| Formula | Symmetry | Case | Theory | Remark | Result | measured |
|---|---|---|---|---|---|---|
| YMg4In | F-43m | - | PET-OMat-S (machine-learned potential) | - | V/N 25.1 Å3/atom | - |
| GaAl2P3 | P3m1 | using the GaAl2As3 cell parameters | WC | - | theoretical smallest valence-to-conduction band gap at the same k-point 1.169 eV | - |
| zinc-blende ZnS | F-43m | +0.5% biaxial strain in the (111) plane | HSE06@PBE | - | theoretical energy band gap 3.35 eV | unstrained ZnS (zinc-blende, F-43m): band gap = 3.67 eV (298 K, direct, optical absorption) |
| L12 NiPt3 | Pm-3m | - | rev-vdW-DF2 | - | ΔEf -0.06 eV per atom | - |
| ordered Al0.25Ga0.75N | P3m1 | uniaxial strain ∥ [11-20]: -2.25% | r2SCAN | - | lowest Γ-point phonon frequency excluding acoustic modes (imaginary reported as negative) 108.6 cm^-1 | - |
| Hg3S2Te | C2 | +2.4% biaxial strain in the (100) plane | rVV10 | - | theoretical smallest valence-to-conduction band gap at the same k-point 0.523 eV | - |
| GaBNP | P3m1 | at a pressure of 2 GPa | SCAN | - | density of states within about 0.2 eV of the Fermi energy 0.152 states/eV per atom; average vF 12.11 10⁵ m/s | - |
| InYAl2N4 | P3m1 | - | PET-MAD-S 1.6 (machine-learned potential) | - | Hill-averaged shear modulus GH 42.09 GPa; E_VRH 115.7 GPa; elastic modulus C11 242.5 GPa; elastic modulus C12 96.44 GPa; elastic modulus C13 103.6 GPa; elastic modulus C33 303.4 GPa | - |
| LiV8GaO16 | P-1 | - | PBE+U | - | maximum atom-resolved spin moment 1.880 Bohr magnetons | - |
| BAl3P2As2 | P3m1 | - | GFN1-xTB (tight binding) | without LO-TO splitting | top zone-centre optical mode 607 cm^-1 | - |
| Hf3CrCo5Ni3 | R3m | - | PBE | - | maximum atom-resolved spin moment 2.960 Bohr magnetons | - |
| HfSnSe4 | Cmmm | - | PBEsol | - | crystal density 6.460 g/cm3; mean NN distance 2.635 Å; cell parameter a 8.878 Å; lattice parameter b 9.049 Å; lattice parameter c 3.923 Å; Se-site bond length averaged over the 3 nearest neighbours 2.664 Å | - |
| SnF2 | P4_12_12 | relaxed from P41212 | LDA | - | V/N 15.4 Å3/atom | SnF2 (P212121): volume = 18.11 Å³/atom (diffraction) |
| delta2-MoN | - | - | RPBE | - | theoretical energy band gap 0.00 eV | MoN (phase not stated): band gap = 0 eV (a metal, no gap) |
| Li2VO3 | Cc | ferromagnetic configuration | PBE | - | net magnetization 0.17 μB/atom | - |
| HgSiNSb | P3m1 | - | PBE | - | bulk modulus B0 60 GPa | - |
| ordered Sc0.5In0.5N | P4/mmm | - | optB88-vdW | - | V/N 12.4 Å3/atom | - |
| Ba2TaSnO6 | P4/mmm | - | PBE | - | density of states within about 0.2 eV of the Fermi energy 0.091 states/eV per atom | - |
| Mg2CaSn2S5 | I4/mmm | - | PBE | doubtful: the gap is so narrow that the bands may be crossed or inverted | theoretical smallest valence-to-conduction band gap at the same k-point 0.117 eV | - |
| Li3PSeS3 | Cm | - | PBE | - | cell parameter a 8.029 Å; lattice parameter b 8.029 Å; lattice parameter c 6.466 Å; crystal density 2.278 g/cm3; mean NN distance 2.227 Å | - |
| ReMoO5 | Cc | under biaxial strain of -1% in the (100) plane | WC | - | density of states within about 0.4 eV of the Fermi energy 0.361 states/eV per atom | - |
| AuCuIn2 | P-3m1 | - | PET-OMat-S (machine-learned potential) | - | bulk modulus B0 68 GPa | - |
| CaH2GeO4 | I-42d | at a pressure of 6 GPa | optB88-vdW | - | V/N 9.9 Å3/atom | - |
| B2 TiRu | Pm-3m | at 6 GPa | PBEsol | - | density of states within about 0.2 eV of the Fermi energy 0.262 states/eV per atom; average vF 7.106 10⁵ m/s; melting point 2704 K | TiRu (CsCl type, Pm-3m) at ambient pressure: melting point = 2120 °C |
| NbSi3C2Ge2 | Cmm2 | - | rev-vdW-DF2 | - | density of states within about 0.2 eV of the Fermi energy 0.441 states/eV per atom | - |
| Ba2TiSnO6 | P4/mmm | - | TPSS | - | theoretical smallest valence-to-conduction band gap at the same k-point 2.995 eV | - |
| Pb2CuTeO6 | I4/m | - | PBE+U | - | net magnetization 0.10 μB/atom | - |
| SnNbS2Se2 | P3m1 | - | r2SCAN+D3(BJ) | doubtful | density of states within about 0.4 eV of the Fermi energy 0.461 states/eV per atom | - |
| cubic BaZrO3 | - | - | PW91 | - | average electron effective mass 0.51 mₑ | - |
| Ge3As4 | P6_3/m | - | PBE | - | lowest Γ-point phonon frequency excluding acoustic modes (imaginary reported as negative) -106.5 cm^-1 | - |
| Ga3Al3As5Sb | P3m1 | under biaxial strain of -1% in the (0001) plane | HSE06 | - | theoretical smallest valence-to-conduction band gap at the same k-point 0.728 eV | - |
| Mg2PBr | P-6m2 | - | PBEsol | - | elastic modulus C13 23.26 GPa; elastic modulus C33 121.3 GPa; elastic modulus C44 23.09 GPa; ν (Hill average) 0.368 | - |